* Sr2PbO4-type Cd2SnO4: GGA-PBEsol volume 12.6 Å^3/atom [observed: volume = 12.51 Å³/atom (diffraction)]
* α-P4S3 [Pnma]: HSE (remark: it relaxed far from the starting structure) volume 32.9 Å^3/atom [observed: volume = 24.29 Å³/atom (diffraction)]
* LiMgVO4 [Cmcm]: GGA-PBE volume 11.1 Å^3/atom [observed: volume = 10.80 Å³/atom (293 K, diffraction)]
* hcp Hf [P63/mmc]: r2SCANh volume 22.5 Å^3/atom [observed: volume = 22.38 Å³/atom (diffraction)]
* ZrSi2 [Cmcm]: vdW-DF-cx volume 16.5 Å^3/atom [observed: volume = 16.79 Å³/atom (diffraction)]
* Ba3InS4Cl [I4/mcm]: revTPSS volume 28.1 Å^3/atom [observed: volume = 27.93 Å³/atom (296 K, diffraction)]
* zinc-blende CdS [F-43m]: BEEF-vdW volume 26.6 Å^3/atom [observed: volume = 24.81 Å³/atom (diffraction)]
* cubic Laves phase ScCo2: vdW-DF2 volume 14.4 Å^3/atom [observed: volume = 13.63 Å³/atom (diffraction)]